Computed values

Within r2SCAN+D3(BJ)-ATM, a v_B⁰ center in NaPt₃B (sodium platinum boride) [P6/mmm] (30-atom simulation cell) is found to have a density of states within about 0.4 eV of the Fermi level of 0.329 states/eV per atom.
an intermetallic Ag₂Cu₂Al(110) slab [I4mm] (film 6.3 angstroms in thickness) was studied in DFT (r2SCAN) (remark: doubtful: it includes the strain energy of another functional's geometry), where its surface energy equals 1.18 J/m².
ordered Ge₀.₈₇₅Si₀.₁₂₅ [Amm2] was studied in HSE06@PBE, where its calculated widest gap near the Fermi level equals 0.706 eV and its calculated gap between filled and empty levels equals 0.706 eV.
Within DFT (PBE), the (100) surface of NaLiC2 [Imm2] (4.1 Å film) is found to have an ionization energy of 4.67 eV.
A neutral Mg vacancy in Mg2Si [Fm-3m] (24-atom cell) was studied in DFT (r2SCAN) (remark: doubtful), where its net spin moment of the cell equals 0.293 μB and its largest spin moment on one atom equals 0.019 μB.
The (110) facet of LiVF₄ (lithium vanadium fluoride) [I4₁/a] (film 3.4 angstroms in thickness) was studied in DFT (PBEsol), where its electron affinity equals 4.94 eV.
The (110) surface of zinc-blende ZnS [F-43m] (5.7 Å film) was studied in DFT-LDA, where its electron affinity equals 3.79 eV. When the (110) surface of ZnS (F-43m) is measured, the electron affinity is 3.8 eV ((110) face, photoemission ionisation energy minus band gap).
Within r2SCAN+rVV10, an ordered W₀.₅Mo₀.₅Si₂(010) slab [Cmmm] (film 11.7 angstroms in thickness) is found to have a calculated band gap of 0.00 eV.
S substituting for As (next to 3 Al and 1 Ga) in GaAl4As5 [Cm] (1 in 15) was studied in PBE+D3(BJ) (remark: doubtful: it includes the strain energy of another functional's geometry), where its substitution energy equals 0.09 eV.
Within LAK, a GaAlAsSb(112̄0) slab [P3m1] (film 4.2 angstroms in thickness) (remark: doubtful: it includes the strain energy of another functional's geometry) is found to have a surface energy of 0.48 J/m².
A (101) film of intermetallic Th₂Al (around 11 angstroms thick, outermost thorium swapped out for scandium) was studied in DFT (PBEsol), where its work function equals 3.49 eV.
Within DFT (PBEsol), ordered Sn₁.₅Si₃.₅C [Cm] is found to have a formation energy of 0.31 eV per atom.